Simulation summary

According to HSE06@PBE, famatinite-type In0.25Ga0.75P has a computed VBM–CBM gap of 2.2 eV.
According to HSE06@PBE, NaCl-type CsF has a computed VBM–CBM gap of 7.5 eV. When it is measured, the band gap is 9.9 eV.
According to HSE06, zinc-blende BP (space group F-43m) (-0.5% uniaxial strain along [110]) has a computed VBM–CBM gap of 2.1 eV. In experiments on unstrained BP (F-43m), the band gap is 2.0 eV (300 K).
At the PBEsol level, AsB (space group F-43m) (in the BP lattice) shows a computed VBM–CBM gap of 0.9 eV. Measurements on unstrained AsB (zincblende, F-43m) find a band gap of 1.82 eV.
At the PBE level, wurtzite AlN (space group P63mc) shows a computed VBM–CBM gap of 4.1 eV. In the lab, AlN (P63mc) shows a band gap of 6.2 eV (adamantine, 300 K).
According to HSE06, ordered Hg0.5Zn0.5S (space group P3m1) has a computed VBM–CBM gap of 1.5 eV.
According to HSE06@PBE, rock-salt CaSe (space group Fm-3m) has a computed VBM–CBM gap of 3.1 eV. When it is measured, the band gap is 3.85 eV (NaCl type, single crystal, 2 K, indirect, X conduction band to Γ valence band).
According to PBE, TaMo3 (space group Fm-3m) has a computed VBM–CBM gap of 0.0 eV.